Calculated properties

- zinc-blende Si0.5Ge0.5 in F-43m: DFT-HSE06 calculated smallest valence-to-conduction band gap at the same k-point 2.619 eV
- nickel sulphide in Fm-3m: revTPSS average volume per atom 12.9 Å3/atom [measured: NiS (R3m): volume 14.02 Å³/atom (diffraction)]
- Zr3N2 in R-3c, sheared by +1.2% between the [0001] and [1-100] axes: DFT-PBE average distance from each atom to its closest neighbor 2.264 Å, distance from zirconium to the closest atom in its first coordination shell 2.261 Å, maximum first-shell bond length around zirconium 2.320 Å
- ordered InP0.5Sb0.5 in R3m, external pressure of 2 GPa: DFT-r2SCAN DOS within ~0.2 eV of E_F 0.020 states/eV per atom
- Mg2FeO6, isolated sheet: DFT-HSE06 magnetization M 0.00 μ_B/atom
- 1T-SnSe2 in P-3m1, +2% biaxial strain in the (0001) plane: MACE-MPA-0+D3(BJ) (machine-learned potential) average volume per atom 26.3 Å3/atom [measured: unstrained SnSe2 (P-3m1): volume 25.64 Å³/atom (diffraction)]
- Li2Sn2O5 in Ccc2, +1.5% uniaxial strain along [010], other dimensions held: HSE06@PBE calculated band-gap energy 3.54 eV
- ilmenite silver metaantimonate: mBJ calculated band-gap energy 1.20 eV [measured: band gap 2.5 eV (ilmenite, ceramic, 300 K, spectroscopic ellipsometry)]
- KGdCr2O6 in P4/mmm, -3% biaxial strain parallel to (001): DFT-PBE (001) out-of-plane strain 3.036 %
- HfZr3O8 in Pmmm, at 6 GPa: optB86b-vdW (remark: doubtful) directional harmonic mean hole mass ⟨1/m_h*⟩⁻¹ 0.719 m_e
- NaBaSnBiO6 in F-43m: SevenNet-0 (machine-learned potential) average volume per atom 14.8 Å3/atom
- molybdenum mononitride in P6_3/mmc, +1.6% uniaxial strain parallel to [0001]: DFT-r2SCAN mean lateral strain ε_lat -0.398 %
- Ni3AsO4F3 in R3: PBE+U heat of formation -1.67 eV/atom
- InCr3O4Cl4, isolated sheet: DFT-HSE06 (remark: doubtful) CBM depth below vacuum 3.76 eV
- AgCl in F-43m, +1% uniaxial strain along [110]: DFT-PBE (remark: doubtful) average high-frequency dielectric constant 3.761, orientationally averaged refractive index in the long-wavelength limit 1.939 [measured: unstrained AgCl (Fm-3m): electronic permittivity 4, refractive index 2 (infrared)]
- ordered Ga0.5Al0.5As0.5Sb0.5 in R3m, external pressure of 1 GPa: PET-MAD-S 1.6 (machine-learned potential) min. optical phonon freq. at Γ (imag. as negative) 58.92 cm⁻¹